Calculated properties

formula & symmetry & case & functional & remark & result & expt. \\
\hline
Ba2SrTi3O9 & Cm, monoclinic & under biaxial strain of +1% in the (001) plane, other dimensions fixed & PBE+U & doubtful & harmonic mean of the directional hole effective masses 1.172 m₀; E_strain 3.204 meV per atom; ⟨σ∥⟩ (tension positive) 3.560 GPa & - \\
Ba2MnMoO6 & Fm-3m, cubic & ε_biax = +3% in the (001) plane & RPBE & - & largest on-site spin moment 3.903 μB & Ba2MnMoO6 (Fm-3m): ordered moment = 3.87 μB (for Mn, in a non-collinear model, at 1.5 K, by neutron diffraction, on a powder) \\
SiO2 & P6222 & -3% biaxial strain in the (0001) plane & PBEsol & - & lattice strain perpendicular to the (0001) planes 3.484 % & - \\
LaAl2Ge2 & P-3m1, trigonal & - & PBE & - & electronic DOS in a window of about ±0.2 eV centered on the Fermi energy 0.369 states/eV per atom; directionally averaged bare plasma frequency 4.266 eV; unscreened plasma energy in the basal plane 5.048 eV; intraband plasma frequency ωp (E ∥ c) 1.904 eV; orientation-averaged ρλ product 18.58 10⁻¹⁶ Ω m²; ρ0λ within the basal plane 13.62 10⁻¹⁶ Ω m² & - \\
Hf2CN & R-3m, rhombohedral & - & PBE & - & mass density 13.06 g cm⁻³; average nearest-neighbor distance 2.294 Å; lattice constant a 3.253 Å; length of lattice vector c 15.94 Å; average of the 6 shortest interatomic distances from the Hf site 2.300 Å & - \\
perovskite lanthanum lutetium oxide & - & uniaxial [001] strain of +2% & SCAN & - & cell volume per atom 14.7 Å^3/atom & - \\
GeSi4C5 & Imm2 & - & PBEsol & doubtful & conduction-band effective mass 0.29 m₀ & - \\
L12 Ni3Au & - & - & PBEsol & doubtful & mean Fermi speed 1.954 10⁵ m/s & - \\
Co2AuCu3Sn6 & P312, trigonal & uniaxial strain ∥ [11-20]: +3.6%, transverse dimensions constant & PBE & - & electronic DOS in a window of about ±0.4 eV centered on the Fermi energy 0.542 states/eV per atom & - \\
MgZnHf2O6 & R3, rhombohedral & ε_biax = -1.6% in the (0001) plane & HSE06@PBE & - & calculated band gap Eg 6.59 eV & - \\
SnGeTe4 & - & two-dimensional structure & WC & - & workfunction 5.12 eV & - \\
FeCoNi & Imm2, orthorhombic & - & r²SCAN+rVV10 & - & electronic DOS in a window of about ±0.2 eV centered on the Fermi energy 0.832 states/eV per atom; mean Fermi speed 3.068 10⁵ m/s; spin polarization near EF -69.16 %; largest on-site spin moment 2.888 μB & - \\
TiSiC2 & P63mc, hexagonal & - & PBE & doubtful & static relative permittivity 23.8 & - \\
Sc3InO6 & R3, rhombohedral & uniaxial strain ∥ [0001]: -3.6%, transverse dimensions constant & MACE-MPA-0 (machine-learned potential) & - & E_strain 12.36 meV per atom; applied uniaxial stress (σ > 0 for tension) -8.965 GPa & - \\
Na3MoF6 & Fm-3m, cubic & at a pressure of 15 GPa & PBEsol & - & lattice constant a 7.863 Å; mass density 3.810 g cm⁻³; average nearest-neighbor distance 2.128 Å; mean first-shell distance ⟨R⟩ for the Na site 2.617 Å & - \\
TaN & P-62m & - & PBE & - & formation enthalpy -1.18 eV/atom & TaN (phase not stated): formation enthalpy = -243.3 kJ/mol (298 K) \\